DFT results

MS1 run on tetragonal CuNbAl₂ in P4/mmm, no. 123 finished: atomic volume = 14.7 Å³ per atom
PET-OMat-S+D3(BJ) (machine-learned potential) run on LiCuGa2Se2S2 in C2, -2.4% biaxial strain in the (010) plane finished: atomic volume = 20.0 Å³ per atom
SOGGA run on tetragonal Rh₅Cd in P4/mmm, no. 123 finished: atomic volume = 14.2 Å³ per atom
GGA-PBEsol run on rhombohedral Sc₂PbZrO₆ in R3, no. 146 finished: atomic volume = 12.9 Å³ per atom
GGA-PBEsol run on cubic Li₃Tl in Fm-3m, no. 225, at p = 3 GPa finished: atomic volume = 16.2 Å³ per atom [measured: Li3Tl (Fm-3m) at ambient pressure: volume = 18.55 Å³/atom (diffraction)]
MACE-MPA-0 (machine-learned potential) run on monoclinic KHI₂ in C2/c, no. 15 (remark: doubtful: it relaxed to a cell whose proportions differ from the given one's by over 8%) finished: atomic volume = 42.1 Å³ per atom
GFN1-xTB (tight binding) run on tetragonal ordered In₀.₅Al₀.₅P in I-42d, no. 122, ε_biax = +1.5% in the (001) plane finished: atomic volume = 24.1 Å³ per atom
r²SCAN run on hexagonal TiNiGa in P-62m, no. 189, ε_biax = -0.5% in the (10-10) plane finished: atomic volume = 13.5 Å³ per atom [measured: unstrained TiNiGa (P-62m): volume = 14.08 Å³/atom (diffraction)]
GGA-PBEsol run on Ruddlesden–Popper Sr3Ti2O7 in I4/mmm, -0.8% biaxial strain in the (001) plane finished: atomic volume = 12.6 Å³ per atom [measured: unstrained Sr3Ti2O7 (I4/mmm): volume = 12.92 Å³/atom (diffraction)]
rMS-RPBEl run on hexagonal TiSe in P6₃/mmc, no. 194, -1% uniaxial deformation along [0001] finished: atomic volume = 17.1 Å³ per atom [measured: unstrained TiSe (P63/mmc): volume = 17.06 Å³/atom (diffraction)]
TPSS run on tetragonal AgAlO₂ in I-42d, no. 122 finished: atomic volume = 12.8 Å³ per atom [measured: AgAlO2 (P63/mmc): volume = 11.09 Å³/atom (diffraction)]
DFT-LDA run on Cd2TeSe in P-4m2 finished: atomic volume = 30.1 Å³ per atom
PET-OMat-S (machine-learned potential) run on monoclinic Mg₂CoZn₂Cu in C2/m, no. 12 finished: atomic volume = 14.9 Å³ per atom
r²SCAN run on rhombohedral Li₄CuBr₅ in R3m, no. 160 finished: atomic volume = 24.4 Å³ per atom
r2SCAN+D3(BJ) run on Ca2H2BrI in P4mm finished: atomic volume = 21.3 Å³ per atom
vdW-DF2 run on tetragonal B₂NP in P-4m2, no. 115, ε_biax = +2.4% in the (110) plane finished: atomic volume = 9.4 Å³ per atom
GGA-PBEsol run on NbRh in P4/mmm, -0.8% biaxial strain in the (100) plane finished: atomic volume = 15.2 Å³ per atom [measured: unstrained NbRh (P4/mmm): volume = 15.38 Å³/atom (diffraction)]
TPSS run on ZrIn2Ga in I4/mmm finished: atomic volume = 20.5 Å³ per atom
r²SCAN run on monoclinic CsSnFBr₂ in P2₁/m, no. 11, at p = 1.5 GPa finished: atomic volume = 29.5 Å³ per atom
r²SCAN run on Pd4AgAl5 in P4/mmm finished: atomic volume = 14.6 Å³ per atom
r2SCAN+SOC run on hexagonal RhSb in P6₃/mmc, no. 194 finished: atomic volume = 19.2 Å³ per atom [measured: RhSb (Pnma): volume = 18.23 Å³/atom (diffraction)]
PET-OMat-S+D3(BJ) (machine-learned potential) run on rhombohedral SrThBr₆ in R-3, no. 148 finished: atomic volume = 36.2 Å³ per atom
HISS run on orthorhombic Zr₃NiO in Cmcm, no. 63, ε_biax = +2% in the (001) plane finished: atomic volume = 16.3 Å³ per atom
r²SCAN run on trigonal Ti₃NbGa₂N₂ in P3m1, no. 156 finished: atomic volume = 13.2 Å³ per atom